## hexagonal Ti4CuN3 (No. 194)
r²SCAN results
magnetic moment: 0.00 μB/atom

## cubic InLaLi2 (No. 225)
a learned potential, quasi-harmonic to first order, on a structure that the potential relaxed and DFT didn't results
thermal expansion along c at 300 K by a learned potential: 17.3 10⁻⁶/K

## cubic TcRe3 (No. 221)
LDA results
volume: 14.2 Å³/atom

## Ba3Rh4Pb4 (I-43m)
r²SCAN results
formation energy: -0.48 eV/atom

## rhombohedral Sc7CoCl12 (No. 148)
r2SCAN+rVV10 results
formation energy: -2.13 eV/atom

## Tl5S2I (I4/mcm)
r2SCAN+rVV10 results
volume: 30.5 Å³/atom

## LiGaH4 (I-4)
r2SCAN+rVV10 results
change of the mean refractive index with pressure: 97.91 10⁻³ per GPa
largest Brillouin figure n⁷p²/ρv: 859.9 10⁻⁹ m² s/kg

## alpha-VNaO3 (No. 15)
r2SCAN+rVV10 results
volume: 13.4 Å³/atom
experimental value: VNaO3 (Cc): volume 13.74 Å³/atom (diffraction)